Simulation summary

With r²SCAN, we obtain for tetragonal USbBi (space group P4/nmm) a cell volume per atom of 29.7 Å³ per atom.
Calculations on monoclinic LaSnHfAs3 (space group P21/m) with r²SCAN yield a ΔEf of -0.94 eV per atom.
With r²SCAN-L, we obtain for Ni3Ti-type TiPt3 ((0001) biaxial strain, ε = +2%) a theoretical band gap of 0.00 eV.
With LDA, we obtain for orthorhombic FeRuO4 (space group Imm2) a net magnetic moment μ of 0.00 μB per atom.
Calculations on monoclinic ZrSi2O6 (space group C2) with r²SCAN yield a cell volume per atom of 15.4 Å³ per atom.
With evGW0@PBEsol, we obtain for Na3TaF8 (space group C2/c) (at 2 GPa) a theoretical band gap of 10.13 eV.
Calculations on PbNiO3 (space group Pm-3m) with MACE-MPA-0 (machine-learned potential) yield a Hill-averaged shear modulus GH of 61.74 GPa, a Young's modulus (Voigt–Reuss–Hill average) of 160.2 GPa, an elastic tensor component C11 of 208.3 GPa, an elastic tensor component C12 of 92.98 GPa, an elastic tensor component C44 of 64.61 GPa and a Poisson's ratio νH in the Hill approximation of 0.297.
With HSE06, we obtain for monoclinic Zn2TlAlCl4 (space group Cm) a theoretical band gap of 0.00 eV.
With vdW-DF-C09, we obtain for tetragonal Ti4CrMoCo2 (space group P4/mmm) a near-Fermi-level density of states (DOS, window half-width ≈ 0.2 eV) of 1.028 states/eV per atom, a spin polarization P close to the Fermi level of -10.47 % and a largest local spin magnetic moment μ_spin of 1.322 Bohr magnetons.
With r²SCAN, we obtain for rhombohedral ScGaO3 (space group R-3c) a ΔEf of -2.83 eV per atom.
Calculations on hexagonal CoPtCu6 (space group P-6m2) with EAM (force field) yield a lowest optical-branch frequency at the BZ center (negative for an imaginary mode) of 90.97 cm⁻¹.
Calculations on rhombohedral CsLuCl2Br2 (space group R3m) with r²SCAN+rVV10 yield a directionally averaged hole effective mass (harmonic mean) of 1.887 m_e.
With r²SCAN, we obtain for BaBi2HfO6 (space group R3) an electron band mass of 0.89 m_e.
Calculations on tetragonal IrPt4Ni3 (space group I4/mmm) with HSE06 yield a ΔEf of -0.22 eV per atom.
Calculations on rhombohedral Mg4Ge3Se5Te2 (space group R3m) with r²SCAN yield a ΔEf of -0.76 eV per atom.
With HSE06, we obtain for monoclinic Pb3CdSeTe3 (space group Cm) (4 GPa) a unit cell dimension a of 14.40 Å, a cell parameter along the b axis of 4.356 Å, a cell parameter along the c axis of 7.575 Å, a ρ_calc of 8.472 g/cm3, an average nearest-neighbor distance of 2.990 Å and a d_min(Cd–first shell) of 2.871 Å.
With rVV10, we obtain for C3H12GaN (space group R3m) a cell volume per atom of 9.2 Å³ per atom. Experiment gives C3H12GaN (R3m) a volume of 9.78 Å³/atom (150 K, diffraction).
With PBEsol+DMFT, we obtain for monoclinic RuWO5 (space group C2/c) a maximum dynamically screened moment of a d shell in the paramagnetic state of 1.358 Bohr magnetons and a largest instantaneous d-shell moment m_inst of 1.887 Bohr magnetons.
Calculations on trigonal SrTlO6I (space group P312) (-2% [1-100] uniaxial strain) with HSE06 yield a cell volume per atom of 15.2 Å³ per atom.
Calculations on tetragonal YInCu2O2Se2 (space group P4mm) with WC yield a near-Fermi-level density of states (DOS, window half-width ≈ 0.2 eV) of 0.217 states/eV per atom.
With GGA-PBEsol, we obtain for trigonal In2PAs (space group P3m1) a lowest optical-branch frequency at the BZ center (negative for an imaginary mode) of 36.85 cm⁻¹.
With PET-OMat-S (machine-learned potential), we obtain for cubic MoPd12 (space group Im-3) a ΔEf of -0.02 eV per atom.
With GGA-PBEsol, we obtain for K3Mg2F7 (space group I4/mmm) (-3% biaxial strain in the (001) plane, other dimensions held) a theoretical band gap of 7.12 eV.
Calculations on cubic CoAu3 (space group Pm-3m) with EAM (force field) (remark: not the ground state) yield a Hill-averaged shear modulus GH of 42.45 GPa, a Young's modulus (Voigt–Reuss–Hill average) of 118.1 GPa, an elastic tensor component C11 of 212.4 GPa, an elastic tensor component C12 of 163.5 GPa, an elastic tensor component C44 of 61.41 GPa and a Poisson's ratio νH in the Hill approximation of 0.391.